mBEEF gives CaPd₃B (space group P4mm) (shear strain of +1.5% between the [001] and [110] directions) a calculated E_gap of 0.00 eV.

revTPSS predicts that Al₄SnSb (space group P4/mmm) has a calculated E_gap of 0.00 eV.

DFT (LDA) predicts that HfSn₄Se₁₀ (space group P-3m1) has a calculated E_gap of 0.37 eV.

hybrid DFT (HSE06) gives TaMo₂C₃ (space group P-6m2) a calculated E_gap of 0.00 eV.

hybrid DFT (HSE06) gives MnCoSi4 (space group P4/mmm) a calculated E_gap of 0.00 eV.

AM05 predicts that ordered Mg₀.₇₅Zn₀.₂₅S (space group R-3m) has a calculated E_gap of 1.69 eV.

LC-ωPBE gives Cd₃Zn₃S₂Te₄ (space group Cm) (+1.5% biaxial (001) strain at constant perpendicular cell length) a calculated E_gap of 5.87 eV.

hybrid DFT (HSE06) gives Al₄GaP₄As (space group Imm2) a calculated E_gap of 2.19 eV.

PBEsol+DMFT gives HfZrTiSe₆ (space group P3m1) (same cell size and shape as HfZrTiS₆) a calculated E_gap of 0.00 eV.

hybrid DFT (HSE06) predicts that delafossite PtCoO₂ ((0001) biaxial strain, ε = +1.2%) has a calculated E_gap of 0.00 eV. Measurements on unstrained PtCoO2 (delafossite 3R, R-3m) find a band gap of 0 eV (metallic, no gap).

hybrid DFT (HSE06) gives TaMoAs₂ (space group Imm2) a calculated E_gap of 0.00 eV.

DFT (r2SCAN) gives nickel metasilicate (NiSiO₃) (space group R-3) (-0.75% strain applied along the [0001] axis) a calculated E_gap of 2.61 eV.